First-principles data

Task: estimate the DFT-LDA result for In8 N5 P3 (P3m1) (remark: doubtful: it includes the strain energy of another functional's geometry).
Answer: enthalpy of formation -0.02 eV/atom

Task: estimate the DFT (PBEsol) result for Bi2 O2 S1 (I4/mmm).
Answer: ρ 9.185 g/cm³, average nearest-neighbor distance 2.482 Å, cell parameter a 3.823 Å, lattice parameter c 11.92 Å and S-site bond length averaged over the 20 nearest neighbours 3.457 Å

Task: estimate the DFT (PBEsol) result for Nb2 O8 V1 W1 (Pm) (uniaxially strained by +3% along [100]).
Answer: spin polarisation of the electronic states near the Fermi level 21.40 %, largest local magnetic moment (spin contribution) 1.211 Bohr magnetons, total energy per atom referenced to zero strain 5.023 meV per atom and uniaxial stress (tension positive) 4.992 GPa

Q: What does optB88-vdW give for Ga2 H2 Sr1 (P-3m1)?
A: The density of electronic states g(E) within roughly 0.2 eV on either side of the Fermi level is 0.049 states/eV per atom.

Q: What does rVV10 give for a sheet of Cr1 Ge2 Mo1 Te6 (+2% in-plane uniaxial strain perpendicular to the shortest lattice vector)?
A: The ionization potential is 5.13 eV.

Q: What does SevenNet-l3i5 (machine-learned potential) give for Al1 Ga1 In2 S6 (P-6m2)?
A: The G<sub>VRH</sub> is 25.05 GPa, the E<sub>VRH</sub> is 67.66 GPa, the elastic stiffness coefficient c<sub>11</sub> is 107.7 GPa, the elastic stiffness coefficient c<sub>12</sub> is 76.63 GPa, the elastic stiffness coefficient c<sub>13</sub> is 49.92 GPa and the elastic stiffness coefficient c<sub>33</sub> is 112.2 GPa.

Task: estimate the rev-vdW-DF2 result for Be1 Pb4 S1 Se4 (I4mm) (under 1.5 GPa pressure).
Answer: cell parameter a 4.221 Å, lattice parameter c 29.01 Å, ρ 7.618 g/cm³, average nearest-neighbor distance 2.630 Å, distance from selenium to the closest atom in its first coordination shell 2.239 Å and d<sub>max</sub> from Se to its first coordination shell 2.991 Å

Q: What does PBE+D3(BJ) give for Mo2S3Te (P3m1)?
A: The mean atomic volume is 18.8 Å³/atom.

Task: estimate the PET-OMat-S (machine-learned potential) result for Co5 Fe4 Pt1 (Cmmm) (remark: without LO-TO splitting).
Answer: highest optical phonon frequency at Γ 285 cm-1

Q: What does TPSS give for Ag1 Al2 Cu1 Ni2 (Amm2) (biaxially strained by +3.6% in the (001) plane, cell otherwise fixed)?
A: The density of electronic states g(E) within roughly 0.2 eV on either side of the Fermi level is 0.414 states/eV per atom.

Q: What does SevenNet-0 (machine-learned potential) give for B2 TiCu (starting prototype: CsCl)?
A: The mean atomic volume is 14.6 Å³/atom.
As measured, TiCu (P4/mmm) has a volume of 14.08 Å³/atom (diffraction).

Q: What does DFT (PBEsol) give for CsCl-type NiMn (under 16 GPa pressure)?
A: The cell parameter a is 2.798 Å, the ρ is 8.610 g/cm³, the average nearest-neighbor distance is 2.424 Å, the distance from manganese to the closest atom in its first coordination shell is 2.424 Å, the d<sub>max</sub> from Mn to its first coordination shell is 2.424 Å and the volume change is -7.176 %.
In the lab, NiMn (β, cubic, Pm-3m) at ambient pressure shows a = 2.97 Å (powder, precipitate isolated from aged Fe-Ni-Mn martensite, X-ray diffraction).

Q: What does GFN1-xTB (tight binding) give for Li1 S6 Ti3 (P-3m1) ((0001) in-plane biaxial strain of +1%) (remark: doubtful: it relaxed to a cell whose proportions differ from the given one's by over 8%)?
A: The mean atomic volume is 16.3 Å³/atom.

Task: estimate the PBE+D3(BJ) result for wurtzite InP (P6<sub>3</sub>mc).
Answer: enthalpy of formation -0.20 eV/atom
Experiment gives InP (F-43m) a formation enthalpy of -88.7 kJ/mol, or -0.46 eV/atom (298 K).

Task: estimate the WC result for Cd2 Mg1 S5 Zn2 (R3m) (under 6 GPa pressure).
Answer: directional harmonic mean hole mass ⟨1/m<sub>h</sub>*⟩⁻¹ 0.475 m_e

Task: estimate the PBE+D3(BJ) result for Cl8 Sc1 Ta1 (P2) (biaxially strained by +2% in the (001) plane, cell otherwise fixed).
Answer: static ε<sub>r</sub> 6.4